Calculated properties

Task: estimate the B3LYP result for yttrium nickel borocarbide (YNi2B2C) in I4/mmm, No. 139.
Answer: ΔEf -0.52 eV atom⁻¹

Q: What does rev-vdW-DF2 give for filled skutterudite CeFe4P12?
A: The ΔEf is -0.72 eV atom⁻¹.

Task: estimate the r²SCAN result for barium tantalum selenide (Ba3Ta2Se9) in P21/c, No. 14.
Answer: ΔEf -1.51 eV atom⁻¹

In the lab, CdS (P63mc) shows a formation enthalpy of -162 kJ/mol (α (hexagonal), 298 K).
Q: What does r2SCAN+D3 give for wurtzite CdS in P63mc?
A: The ΔEf is -0.80 eV atom⁻¹.

Experiment gives MnTe2 (Pa-3) a formation enthalpy of -30 kcal/mol (298 K).
Q: What does BEEF-vdW give for pyrite-type manganese ditelluride?
A: The ΔEf is -0.20 eV atom⁻¹.

As measured, Bi4GeTe7 (P-3m1) has a formation enthalpy of -231.7 kJ/mol (298 K, EMF).
Task: estimate the BLYP result for Bi4GeTe7 in P-3m1, No. 164 (remark: it relaxed far from the starting structure).
Answer: ΔEf -0.20 eV atom⁻¹

In the lab, NiFe2O4 (cubic, Fd-3m) shows a formation enthalpy of -1077 kJ/mol.
Q: What does r²SCAN give for inverse spinel NiFe2O4 in Imma?
A: The ΔEf is -1.59 eV atom⁻¹.

Task: estimate the r2SCAN+rVV10 result for Ti2CS MAX phase.
Answer: ΔEf -1.47 eV atom⁻¹

Experiment gives HfCo (Pm-3m) a formation enthalpy of -95 kJ/mol (experimental value quoted from Guo and Kleppa).
Q: What does r2SCAN, corrected for spin-orbit coupling give for CsCl-type HfCo?
A: The ΔEf is -0.42 eV atom⁻¹.

Q: What does revTPSS give for cesium bismuth telluride (CsBi4Te6) in C2/m, No. 12?
A: The ΔEf is -0.40 eV atom⁻¹.

When YIr (Pm-3m) is measured, the formation enthalpy is -132 kJ/mol (powder, direct synthesis calorimetry at 1473 K).
Q: What does HSE06+D3 give for B2 YIr?
A: The ΔEf is -0.94 eV atom⁻¹.

Q: What does r2SCAN, corrected for spin-orbit coupling give for Ta4AlC3 MAX phase?
A: The ΔEf is -0.66 eV atom⁻¹.